Calculated properties

At the r²SCAN+rVV10 level, KSrCeSbO6 (R3) shows a volume per atom of 14.4 Å^3/atom.

According to DFT-r2SCAN, ScCu4Sn (F-43m) has a volume per atom of 14.5 Å^3/atom.

At the DFT-PBEsol level, Ca2HgAl2 (I4/mmm) shows a volume per atom of 25.9 Å^3/atom.

According to r²SCAN+rVV10, LiRhTiO4 (Imma) has a volume per atom of 10.4 Å^3/atom.

According to DFT-r2SCAN, MgThTe3 (Cmcm) has a volume per atom of 30.8 Å^3/atom.

According to DFT-r2SCAN, MgInSn4 (Pmmm) has a volume per atom of 26.2 Å^3/atom.

According to r²SCAN+rVV10, ordered HfSe0.5S1.5 (R-3m) has a volume per atom of 23.7 Å^3/atom.

According to r²SCAN+D4, C2Se2Cl4 (C2/m) has a volume per atom of 27.5 Å^3/atom.

According to r²SCAN+rVV10, Tl2Mo2O7 (Cmce) has a volume per atom of 17.4 Å^3/atom.

According to DFT-r2SCAN, MgNiSi (Pnma) has a volume per atom of 14.1 Å^3/atom.

At the DFT-r2SCAN level, RbK7ZnSn (R3m) shows a volume per atom of 64.2 Å^3/atom.

At the DFT-r2SCAN level, Ca2SiC2 (Ibam) shows a volume per atom of 14.8 Å^3/atom.

Experiment gives ZrTe (Pnma) a volume of 24.20 Å³/atom (293 K, diffraction). According to DFT-r2SCAN, MnP-type ZrTe (Pnma) has a volume per atom of 24.8 Å^3/atom.

According to r²SCAN+rVV10, CaMgGeO4 (Pnma) has a volume per atom of 12.7 Å^3/atom.

Experimentally, NdPO4 (P21/c) has a volume of 12.14 Å³/atom (diffraction). According to DFT-r2SCAN, NdPO4 (P6222) has a volume per atom of 15.6 Å^3/atom.

At the r²SCAN+rVV10 level, SrGa2Br5Cl (P212121) shows a volume per atom of 29.4 Å^3/atom.

According to r²SCAN+rVV10, Ca4C3H4 (C2/m) has a volume per atom of 13.5 Å^3/atom.

According to DFT-r2SCAN, Cu7Al (Fm-3m) has a volume per atom of 11.8 Å^3/atom.

As measured, Ga(NO2)(NO3)4 (C2) has a volume of 12.78 Å³/atom (173 K, diffraction). At the r²SCAN+D4 level, Ga(NO2)(NO3)4 (C2) shows a volume per atom of 12.4 Å^3/atom.

At the DFT-r2SCAN level, Hf3Zr3IrAl2 (P-62m) shows a volume per atom of 20.5 Å^3/atom.

According to DFT-r2SCAN, ThMn2Al3 (P6/mmm) has a volume per atom of 18.1 Å^3/atom.

According to r²SCAN+rVV10, Rb2MgSiSe4 (Fddd) has a volume per atom of 31.0 Å^3/atom.

At the DFT-r2SCAN level, BaGaSbO (R3m) shows a volume per atom of 26.2 Å^3/atom.

At the DFT-r2SCAN level, NaPdGa (Pnma) shows a volume per atom of 18.7 Å^3/atom.

Measurements on NaCuO (I4/m) find a volume of 15.31 Å³/atom (diffraction). According to DFT-HSE06, NaCuO (Cmme) has a volume per atom of 13.8 Å^3/atom.

According to DFT-PBEsol, FeNiP2 (P21/m) has a volume per atom of 11.3 Å^3/atom.

According to DFT-r2SCAN, Li2CaSnS4 (I-42m) has a volume per atom of 21.5 Å^3/atom.

In the lab, Rb2KScF6 (I4/m) shows a volume of 18.27 Å³/atom (240 K, diffraction). According to DFT-r2SCAN, Rb2KScF6 (I4/m) has a volume per atom of 18.1 Å^3/atom.

Experimentally, LiNb3O8 (P21/c) has a volume of 11.39 Å³/atom (diffraction). At the DFT-HSE06 level, LiNb3O8 (P21/c) shows a volume per atom of 11.4 Å^3/atom.

According to DFT-r2SCAN, TmOs3B2 (P6/mmm) has a volume per atom of 13.1 Å^3/atom.

At the DFT-HSE06 level, Ba2CdWO6 (R3) shows a volume per atom of 16.1 Å^3/atom.

According to r²SCAN+rVV10, KLiO (P4/nmm) has a volume per atom of 12.7 Å^3/atom.